crystal & space group & theory & V/N [Å³/atom] & measured \\
\hline
trigonal RbRaBaPt & P3m1 & r2SCAN+rVV10 & 55 & - \\
tetragonal NaLaTe$_{2}$ & I4$_{1}$/amd & r2SCAN+rVV10 & 34 & - \\
orthorhombic LaRhSb & Pnma & r²SCAN & 24 & - \\
KBrO3 & R3m & r²SCAN & 17 & volume = 16.95 Å³/atom (diffraction) \\
L12 WCo$_{3}$ & - & GGA-PBE & 12 & WCo3 (P63/mmc): volume = 11.69 Å³/atom (diffraction) \\
orthorhombic LiBr·H$_{2}$O & Cmcm & r²SCAN & 13 & volume = 12.80 Å³/atom (diffraction) \\
monoclinic Cs$_{3}$Sc$_{2}$I$_{2}$Cl$_{7}$ & C2/c & r2SCAN+rVV10 & 33 & - \\
monoclinic V$_{2}$Au$_{6}$AlC & P2/m & r²SCAN & 15 & - \\
hexagonal Os$_{2}$B$_{3}$ & P6$_{3}$/mmc & r²SCAN & 10 & - \\
orthorhombic Sc$_{4}$HgSi$_{4}$ & Pmmn & r²SCAN & 18 & - \\
tetragonal TlBi(AsO$_{4}$)$_{2}$ & I-4 & r²SCAN & 12 & - \\
tetragonal Mn$_{4}$Al$_{5}$Sn & P4/nmm & r²SCAN & 16 & - \\
rhombohedral YNbN$_{2}$ & R-3m & GGA-PBE & 12 & - \\
monoclinic lithium titanyl phosphate & P2$_{1}$/c & r²SCAN & 11 & LiTiO(PO4) (Pnma): volume = 10.67 Å³/atom (diffraction) \\
orthorhombic Al$_{3}$BO$_{6}$ & Pmn2$_{1}$ & r²SCAN & 8 & - \\
tetragonal TaPt$_{5}$Si & P4/mmm & r²SCAN & 16 & - \\